Computed values

formula & symmetry & system & method & remark & result & observed \\
\hline
Ti3Co3Ge2Si & P-6 & +0.75% (10-10) biaxial strain & DFT (PBEsol) & - & c lattice constant 3.757 Å; theoretical density 6.900 g/cm³; average nearest-neighbour interatomic distance 2.404 Å; shortest Si–neighbor distance in the first coordination shell 2.289 Å; longest center-to-vertex distance in the Si coordination polyhedron 2.576 Å; relative change in the (10-10) interplanar spacing -0.641 % & - \\
GeSi5C6 & P3m1 & - & DFT (PBE) & - & E_f -0.15 eV atom⁻¹ & - \\
LiCoOSe & R3m & - & DFT (PBEsol) & doubtful & static dielectric constant κ 19.5 & - \\
LiBr & - & ultrathin sheet, isotropic in-plane strain of +3.2% & DFT (PBEsol) & - & calculated lowest direct band-gap energy E_dir 5.212 eV & - \\
MnPtAgSn & F-43m & - & DFT (PBEsol) & - & electronic density of states near the Fermi level (within about 0.2 eV) 0.377 states/eV per atom; mean magnitude of the group velocity on the Fermi surface 6.319 10⁵ m/s; spin polarization near the Fermi level -6.89 %; maximum spin magnetic moment on a single atom 3.678 μ_B & - \\
Ga3AlN4 & Amm2 & +1% uniaxial strain along [010] & DFT (PBEsol) & - & volume per atom 11.2 Å³ per atom & - \\
Ge2ZrTiO6 & R3m & uniaxially strained by -2.4% along [0001] & DFT (PBEsol) & - & E_strain 2.595 meV atom⁻¹; σ (uniaxial, tension positive) -2.395 GPa & - \\
AgCrO2 & C2/m & -3% (100) biaxial strain & optB88-vdW & - & maximum spin magnetic moment on a single atom 2.553 μ_B & - \\
In2TeSe & R3m & - & PET-OMAD-S+D3(BJ) (machine-learned potential) & - & shear modulus (VRH average) 15.48 GPa; VRH-averaged elastic modulus E 40.24 GPa; C11 59.82 GPa; C12 23.42 GPa; C13 20.91 GPa; C33 52.47 GPa & - \\
ZrTi4Nb3N8 & R3m & uniaxially strained by +3% along [0001] & PET-OMAD-S (machine-learned potential) & - & E_strain 7.604 meV atom⁻¹; σ (uniaxial, tension positive) 7.964 GPa & - \\
perovskite RbMnF3 & - & -3% (001) biaxial strain & DFT (PBEsol) & - & volume per atom 14.5 Å³ per atom & - \\
TaCo3 & R-3m & uniaxially strained by +3% along [0001] & MACE-MPA-0 (machine-learned potential) & - & volume per atom 12.4 Å³ per atom & unstrained TaCo3 (R-3m): volume = 12.21 Å³/atom (diffraction) \\